First-principles data

We ran TASK on AuCoCl$_3$ (Cmc2$_1$, no. 36) and found that its largest spin moment on one atom is 2.596 μB.

We ran HSEsol on C$_{10}$H$_{14}$N$_4$NiO$_{10}$ (P$\bar{1}$, no. 2) (under 6 GPa pressure) and found that its largest spin moment on one atom is 1.732 μB.

We ran mBJ on Cu$_4$CoSi$_2$S$_7$ (C2, no. 5) (remark: not the ground state) and found that its largest spin moment on one atom is 2.517 μB.

When C$_5$H$_{10}$N$_2$NiO$_8$ (P$\bar{1}$, no. 2) (under 4 GPa pressure) is calculated with BEEF-vdW, the largest spin moment on one atom is 1.619 μB.

When Zr$_2$Ti$_2$CrN$_5$ (Cm, no. 8) (parallel spins) is calculated with r2SCAN-L, the largest spin moment on one atom is 2.318 μB.

When MgMnSe$_2$ (P$\bar{4}$m2, no. 115) (-1% biaxial strain parallel to (001)) is calculated with mTASK (remark: doubtful: the cells may be in different spin or electronic states, so their differences needn't come from the stated change), the largest spin moment on one atom is 4.582 μB.

When β-oxygen (+2% (0001) biaxial strain, out-of-plane dimension fixed) is calculated with DFT-LDA, the largest spin moment on one atom is 0.568 μB, the energy relative to the unstrained cell is 0.842 meV/atom and the mean in-plane stress, positive in tension is 0.428 GPa.

When Cr$_3$Rh$_{13}$ (Amm2, no. 38) (under 8 GPa pressure) is calculated with mBEEF (remark: doubtful), the largest spin moment on one atom is 2.544 μB.

When W$_2$MoNi (Fm$\bar{3}$m, no. 225) (constrained to the Ti$_2$MoNi lattice) is calculated with GGA-PBEsol, the largest spin moment on one atom is 0.000 μB.

We ran mBEEF on Cs3RbRhO4 (Cm) (+1.8% shear strain between [010] and [100]) and found that its largest spin moment on one atom is 1.622 μB.

When Ag2MnSiSe4 (I-4) (on the lattice of Na2MnSiSe4) is calculated with r2SCANh, the largest spin moment on one atom is 4.484 μB.

We ran HSEsol on NiOF3 (C2/m) (-0.8% uniaxial strain along [010]) (remark: doubtful: the run may have ended in a false, metastable or unconverged electronic or spin state) and found that its largest spin moment on one atom is 2.137 μB.

We ran HSE on K$_4$NiO$_4$ (C2/m, no. 12) (AFM, alternating (001) planes) and found that its largest spin moment on one atom is 1.019 μB.

When Sr$_2$CrNbO$_6$ (C2/m, no. 12) (AFM, alternating (110) planes) is calculated with GGA-PBEsol, the largest spin moment on one atom is 2.532 μB and the energy relative to the ferromagnetic start is -75.07 meV per Cr atom.

We ran HSE on Co2CrGaO6 (R3) (-0.8% biaxial strain in the (0001) plane) and found that its largest spin moment on one atom is 2.815 μB and its median energy of the optical transitions is 4.636 eV.

When Zn$_7$CuO$_8$ (P4/mmm, no. 123) (-2% biaxial strain parallel to (110)) is calculated with HSE, the largest spin moment on one atom is 0.781 μB.

We ran PBEsol+U on Cs$_3$MnO$_4$ (I$\bar{4}$2m, no. 121) and found that its largest spin moment on one atom is 1.824 μB.

When La$_2$NiAlO$_6$ (R$\bar{3}$, no. 148) (AFM, alternating (10$\bar{1}$1) planes) is calculated with HSE, the largest spin moment on one atom is 0.913 μB.

We ran mBEEF on SrBiFeNbO$_6$ (R3, no. 146) (-0.75% biaxial strain parallel to (0001)) and found that its largest spin moment on one atom is 3.645 μB, its energy relative to the unstrained cell is 1.447 meV/atom and its mean in-plane stress, positive in tension is -1.796 GPa.

We ran HSE on Ba$_2$RuZnO$_6$ (Fm$\bar{3}$m, no. 225) (remark: not the ground state) and found that its largest spin moment on one atom is 1.139 μB.

We ran DD-PBE0 on HoBi$_2$O$_4$I (P4/mmm, no. 123) and found that its largest spin moment on one atom is 3.910 μB.

When FeNb$_2$TeS$_5$ (Cm, no. 8) is calculated with HISS, the largest spin moment on one atom is 2.701 μB.

When Mn$_3$Cu$_3$Se$_8$ (R$\bar{3}$m, no. 166) (parallel spins) is calculated with r²SCAN, the largest spin moment on one atom is 3.562 μB.

When gadolinium niobate (C2/c, no. 15) is calculated with DD-PBE0, the largest spin moment on one atom is 6.832 μB.

When C$_{12}$H$_{20}$CoN$_2$O$_{12}$ (C2/m, no. 12) (under 0.5 GPa pressure) is calculated with HSE, the largest spin moment on one atom is 2.767 μB.

When CdCoF$_5$ (Immm, no. 71) (applied [010]–[001] shear of +3.6%) is calculated with v2-sregTM, the largest spin moment on one atom is 3.214 μB.

We ran HSE on HfCrRuAl (F$\bar{4}$3m, no. 216) (+2.4% biaxial strain parallel to (111)) and found that its largest spin moment on one atom is 3.445 μB.

When TlFeCl6 (R-3) (spins 120° spiral) is calculated with LDA+U, the largest spin moment on one atom is 3.914 μB and the energy relative to the parallel start is -13.57 meV per Fe atom.

We ran HSE on cubic thallium manganese chloride and found that its largest spin moment on one atom is 4.528 μB. In experiments on TlMnCl3 (phase not stated), the ordered moment is 4.7 μB (for Mn, 4.2 K, neutron diffraction).

When ScCr2AlO6 (R3) (+1.6% uniaxial strain along [0001]) is calculated with PBEsol+U, the largest spin moment on one atom is 2.933 μB.

When α-nickel molybdate (+2.4% (001) biaxial strain, out-of-plane dimension fixed) is calculated with r2SCAN+rVV10, the largest spin moment on one atom is 1.677 μB, the energy relative to the unstrained cell is 12.74 meV/atom and the mean in-plane stress, positive in tension is 6.590 GPa. When unstrained NiMoO4 (C2/m) is measured, the ordered moment is 1.45 μB (for Ni, 1.5 K, neutron powder diffraction).

When VO2 (Fmm2) (on the lattice of TaO2) is calculated with HSE06+D3(BJ), the largest spin moment on one atom is 0.966 μB.